Calculated properties

compound; symmetry; case; theory; remark; result; measured
FeB-type titanium monosilicide; #62; +1.5% uniaxial strain parallel to [100]; GGA-PBEsol; -; "unit-cell parameter a 6.551 angstrom; cell length b 3.601 angstrom; unit-cell edge length c 4.952 angstrom; ρ 4.318 g/cm3; mean nearest-neighbour distance 2.465 angstrom; distance from silicon to the closest atom in its first coordination shell 2.388 angstrom"; "TiSi (Pnma): a = 6.55, b = 3.64, c = 4.99 Å (published cell of synthetic TiSi, on the paper's own axes); unstrained TiSi (orthorhombic, Pnma): density 4.32 g/cm³ (theoretical density)"
NASICON-type RbSn2P3O12; -; +1.6% uniaxial strain parallel to [0001]; PET-MAD-S 1.6 (machine-learned potential); -; "ΔE vs. the undeformed cell 1.462 meV per atom; uniaxial tensile stress (negative in compression) 2.193 GPa"; -
YCuOS; #25; under biaxial strain of +1.6% in the (001) plane; GGA-PBEsol; without LO-TO splitting; highest Γ-point phonon frequency 442 cm⁻¹; -
Nb2ZrSiO8; Pmm2; -; GGA-PBEsol; doubtful; near-Fermi-level density of states (DOS, window half-width ≈ 0.4 eV) 0.447 states/eV per atom; -
sodium carbonate; #12; under biaxial strain of +1.2% in the (100) plane; GGA-PBE; doubtful; hole effective mass m_h* harmonically averaged over directions 3.130 m_0; -
CsLuS2O8; C2/m; +1.5% biaxial strain in the (100) plane, other dimensions held; PBE+D3(BJ); -; computed VBM–CBM gap 5.46 eV; -
cubic LaAlO3; Pm-3m; -1% biaxial strain in the (111) plane; PET-OMAD-S (machine-learned potential); -; mean atomic volume 10.7 Å³ per atom; unstrained LaAlO3 (Pm-3m): volume 11.08 Å³/atom (diffraction)
rock-salt AlAs; Fm-3m; -3% biaxial strain in the (001) plane; GFN1-xTB (tight binding); -; "ΔE vs. the undeformed cell 23.91 meV per atom; mean in-plane normal stress in the tension-positive convention -8.524 GPa"; -
TiWCu2; #99; -; optB88-vdW; -; "near-Fermi-level density of states (DOS, window half-width ≈ 0.2 eV) 1.128 states/eV per atom; mean magnitude of the group velocity on the Fermi surface 2.175 10⁵ m/s"; -
Fe5Co4Mn; #123; -; LDA; -; "near-Fermi-level density of states (DOS, window half-width ≈ 0.2 eV) 1.131 states/eV per atom; spin polarization around the Fermi energy -27.02 %; largest local magnetic moment (spin contribution) 2.599 Bohr magnetons"; -
Mo4S5Se3; P3m1; -; PBE+D3(BJ); -; heat of formation -0.88 eV per atom; -
HfPN3; Amm2; -; HSE; -; computed E_g^dir 1.835 eV; -
SnBiSbTe4; #160; -; LDA; -; heat of formation -0.20 eV per atom; -
L10 TiGa; -; under biaxial strain of -2.4% in the (001) plane; GGA-PBE; -; "near-Fermi-level density of states (DOS, window half-width ≈ 0.2 eV) 0.746 states/eV per atom; mean magnitude of the group velocity on the Fermi surface 4.058 10⁵ m/s; ΔE vs. the undeformed cell 11.85 meV per atom; mean in-plane normal stress in the tension-positive convention -4.612 GPa"; -
MoSTe; #8; -; PBE0@PBE; -; computed VBM–CBM gap 1.73 eV; -
RuGeO4; Cmmm; -; GGA-PBE; -; near-Fermi-level density of states (DOS, window half-width ≈ 0.2 eV) 0.549 states/eV per atom; -